At the r²SCAN level, trigonal TiSiC2 (space group P3m1) (under 12 GPa) shows a lowest optical phonon at the zone centre (negative if imaginary) of 215.1 cm⁻¹, a mean lattice thermal conductivity at 300 K of 103.2 W/(m K), a lattice thermal conductivity across the c axis at 300 K of 121.6 W/(m K), a lattice thermal conductivity along the c axis at 300 K of 66.42 W/(m K) and a mean lattice thermal conductivity at 300 K with a single isotope of each element of 110.7 W/(m K). At the DD-r²SCANH level, trigonal NaPbIrH6 (space group P3m1) shows a theoretical band gap of 3.46 eV. At the SCAN level, hexagonal Sr2CuAgP2 (space group P-6m2) (remark: doubtful: it includes the strain energy of another functional's geometry) shows a formation energy of -0.89 eV per atom. According to BEEF-vdW, cubic MgHf3N4 (space group Pm-3m) (remark: without LO-TO splitting) has a highest zone-center phonon frequency of 524 cm⁻¹. At the rSCAN level, Mo3S5Te (space group P31m) shows a theoretical band gap of 0.64 eV. At the r²SCAN level, cubic Fr2TlInBr6 (space group Fm-3m) shows a lattice constant a of 11.67 Å, a density of 5.207 g/cm³ and a mean distance to the nearest neighbour of 3.024 Å. According to GGA-PBEsol, orthorhombic Fr2RbBiH3F3 (space group Fmm2) has a mean electron effective mass of 0.98 electron masses. According to PET-OMat-S (machine-learned potential), In3SbTe2 (space group Immm) (at 2 GPa) has a lowest optical phonon at the zone centre (negative if imaginary) of 32.98 cm⁻¹. At the HSE12 level, Ti4Ta4CrMo (space group P-1) shows a volume of 16.7 Å³ per atom. Experimentally, Zn2SiO4 (R-3) has a volume of 12.52 Å³/atom (diffraction). According to SOGGA, trigonal Zn2SiO4 (space group P-3m1) has a volume of 10.6 Å³ per atom. According to MS0, PdGeF6 (space group R-3m) (remark: doubtful: it relaxed to a cell whose proportions differ from the given one's by over 8%) has a formation energy of -1.50 eV per atom. At the SCAN level, CaIn2Ge2 (space group P-3m1) shows a density of states within about 0.2 eV of the Fermi level of 0.125 states/eV per atom. At the LDA level, ScPd2In2 (space group P-3m1) shows a volume of 18.9 Å³ per atom. According to GGA-PBEsol, hexagonal ZrNi2Zn3 (space group P6/mmm) has a formation energy of -0.36 eV per atom. Experimentally, RuGe (B20 cubic, P213) has a band gap of 0.15 eV (ceramic, electrical resistivity). According to LDA, cubic RuGe (space group Pm-3m) has a theoretical band gap of 0.00 eV. According to MACE-MPA-0 (machine-learned potential), orthorhombic GaAlBAs3 (space group Imm2) has a lowest optical phonon at the zone centre (negative if imaginary) of 75.26 cm⁻¹. According to r²SCAN, rhombohedral ordered In0.2Al0.8N (space group R3m) has a hole mass (harmonic mean over directions) of 0.752 m_e. At the r²SCAN level, cubic MgIr2In (space group Fm-3m) shows a density of 13.81 g/cm³, a mean distance to the nearest neighbour of 2.734 Å, a lattice constant a of 6.314 Å and a mean distance from the Ir site to its 8 nearest neighbours of 2.734 Å. At the r²SCAN+rVV10+SOC level, tetragonal ordered ZnS0.25Se0.5Te0.25 (space group I-42m) shows a hole mass (harmonic mean over directions) of 0.302 m_e. At the PBEsol+DMFT level, tetragonal BaCo2SbAs (space group I4mm) shows a largest lasting moment of a d shell in the paramagnet of 0.261 μB, a largest instantaneous moment of a d shell of 1.439 μB and a mass enhancement of the quasiparticles of 1.394. Experiment gives unstrained Cu2ZnGeSe4 (I-4) a band gap of 1.38 eV (powder, diffuse reflectance). According to HISS+SOC, kesterite Cu2ZnGeSe4 (using the Cu2ZnSnSe4 cell parameters) has a theoretical smallest direct gap of 1.191 eV. According to HSE06, rhombohedral LiFeHf2O6 (space group R3) has a net magnetic moment of 0.50 μB per atom. According to r²SCAN, BiSbV2O8 (space group P2) (remark: doubtful: two programs disagree under PBEsol) has a static dielectric constant of 25.1. According to r²SCAN, MgZn2S3 (space group Immm) has a volume of 16.7 Å³ per atom.